First-principles data

Q: What does MACE-MPA-0 (machine-learned potential) give for MgCuInS<sub>3</sub> (magnesium copper indium sulfide) (space group Cm)?
A: The elastic Debye temperature is 286.7 K.

Q: What does PET-OMat-S (machine-learned potential) give for intermetallic Ni<sub>3</sub>InSn<sub>2</sub> (space group P6/mmm) (-3% biaxial strain in the (0001) plane)?
A: The volume is 16.8 Å³/atom.

Measurements on BaS (Fm-3m) find a volume of 32.58 Å³/atom (diffraction).
Q: What does PET-MAD-S 1.6 (machine-learned potential) give for BaS (barium sulfide) (space group R3m)?
A: The volume is 32.8 Å³/atom.

Task: estimate the PBEsol+DMFT result for MnGaGe (manganese gallium germanide) (space group P4/nmm) (-2.4% biaxial strain in the (100) plane).
Answer: largest lasting moment of a d shell in the paramagnet 2.179 μB and largest instantaneous moment of a d shell 2.750 μB

Task: estimate the r2SCAN result for RuGe<sub>2</sub>Al<sub>6</sub> (space group P-62m).
Answer: energy of formation -0.18 eV/atom

Q: What does PBEsol give for Al<sub>2</sub>CO (space group R-3m) (at 6 GPa) (remark: doubtful)?
A: The lattice thermal conductivity along the c axis at 300 K is 19.13 W/(m K).

Q: What does r²SCAN0 give for RbZnP (space group P4/nmm) (on the lattice of KZnP)?
A: The calculated band gap is 1.71 eV.

Task: estimate the LDA (VWN) result for Ac<sub>2</sub>SeSBr<sub>2</sub> (space group P-4m2).
Answer: mean electron mass 0.56 m_e

Task: estimate the MACE-MPA-0 (machine-learned potential) result for Sc<sub>6</sub>TaO<sub>12</sub> (scandium tantalum oxide) (space group R-3).
Answer: shear modulus (Hill average) 70.12 GPa, Young's modulus (Hill average) 183.5 GPa, elastic constant C11 246.6 GPa, elastic constant C12 116.5 GPa, elastic constant C13 109.9 GPa and elastic constant C33 274.6 GPa

Task: estimate the revTPSS result for NaRhSe<sub>2</sub> (sodium rhodium selenide) (space group R3m).
Answer: energy of formation -0.68 eV/atom

Q: What does PBEsol give for Na2ScInBr6 (space group R3)?
A: The mean electron mass is 1.61 m_e.

Task: estimate the PBEsol result for Sr<sub>2</sub>TlTaO<sub>6</sub> (strontium thallium tantalum oxide) (space group Fm-3m).
Answer: bulk modulus 148 GPa

Q: What does PBEsol+DMFT give for intermetallic Ni<sub>5</sub>AuSn<sub>6</sub> (space group R-3)?
A: The largest lasting moment of a d shell in the paramagnet is 0.071 μB, the largest instantaneous moment of a d shell is 0.975 μB and the mass enhancement of the quasiparticles is 1.201.

Q: What does EAM (force field) give for TaPt (space group Pmma) (-1% uniaxial strain along [001]) (remark: doubtful: it relaxed to a cell whose proportions differ from the given one's by over 8%)?
A: The lowest optical phonon at the zone centre (negative if imaginary) is -71.61 cm⁻¹.

Q: What does MEAM (force field) give for intermetallic Mn<sub>3</sub>FeNi<sub>2</sub> (space group P4/mmm) (+3% biaxial strain in the (110) plane, other dimensions held)?
A: The energy relative to the unstrained cell is 22.07 meV/atom and the mean in-plane stress, positive in tension is 9.231 GPa.

Task: estimate the PBE0 result for MgVI4 (space group R-3m) (+1.2% uniaxial strain along [11-20]).
Answer: largest spin moment on one atom 2.837 μB

Q: What does PET-OMAD-S (machine-learned potential) give for Ti<sub>2</sub>AuC (titanium gold carbide) (space group R3m)?
A: The bulk modulus is 159 GPa.

Q: What does LDA give for GeAs<sub>2</sub>Te<sub>4</sub> (space group R-3m) (+2.4% biaxial strain in the (0001) plane) (remark: without LO-TO splitting)?
A: The top optical phonon is 188 cm-1.

Q: What does PBEsol give for CsKAgSb (cesium potassium silver antimonide) (space group P2<sub>1</sub>/m) (-1.2% biaxial strain in the (001) plane)?
A: The energy relative to the unstrained cell is 0.615 meV/atom and the mean in-plane stress, positive in tension is -0.223 GPa.

Task: estimate the HSE06 result for CsCu<sub>2</sub>VS<sub>4</sub> (cesium copper vanadium sulfide) (space group Ama2).
Answer: energy of formation -0.98 eV/atom

Task: estimate the r2SCAN result for intermetallic Mg<sub>3</sub>Au<sub>2</sub>Ag<sub>3</sub> (space group P-62m).
Answer: density 9.057 g/cm³, mean distance to the nearest neighbour 2.782 Å, lattice constant a 7.339 Å, lattice constant c 3.107 Å and mean distance from the Au site to its 11 nearest neighbours 2.853 Å

Q: What does HSE06 give for NaHSe (space group P2<sub>1</sub>/m)?
A: The volume is 19.7 Å³/atom.

Q: What does vdW-DF3-opt1 give for Tl<sub>4</sub>Au<sub>4</sub>Se<sub>2</sub>TeS (space group Imm2)?
A: The energy of formation is -0.17 eV/atom.

Q: What does r2SCAN give for Li<sub>3</sub>ScAs<sub>2</sub> (lithium scandium arsenide) (space group P-3m1)?
A: The calculated band gap is 0.00 eV.

Q: What does HSE06 give for intermetallic Ca<sub>2</sub>InSn (space group P4/mmm) (remark: without LO-TO splitting)?
A: The top optical phonon is 212 cm-1.

Task: estimate the PBEsol result for LaYCN<sub>2</sub>O<sub>2</sub> (space group P3m1).
Answer: volume 15.0 Å³/atom

Q: What does SevenNet-l3i5 (machine-learned potential) give for TiNiAl4 (space group Amm2)?
A: The energy of formation is -0.38 eV/atom.

Task: estimate the LDA result for Si<sub>5</sub>C (space group P3m1).
Answer: volume 16.1 Å³/atom

Task: estimate the PBEsol result for intermetallic Nb<sub>8</sub>Ag (space group I4/mmm).
Answer: lowest optical phonon at the zone centre (negative if imaginary) 105.8 cm⁻¹

Q: What does HSE06 give for Al<sub>5</sub>AsSb<sub>4</sub> (space group R3m) (+0.75% shear strain between [0001] and [11-20])?
A: The mean distance to the nearest neighbour is 2.603 Å, the shortest distance from As to its first shell of neighbours is 2.471 Å and the longest distance from As to its first shell of neighbours is 2.582 Å.

In experiments on unstrained HgTe (F-43m), the band gap is 0.0 eV (300 K).
Task: estimate the HSEsol result for HgTe (space group F-43m) (+1% uniaxial strain along [111]).
Answer: calculated band gap 0.00 eV

Q: What does HSE06+D3(BJ) give for V<sub>4</sub>Se<sub>4</sub>BrCl<sub>3</sub> (space group Cm)?
A: The energy of formation is -1.31 eV/atom.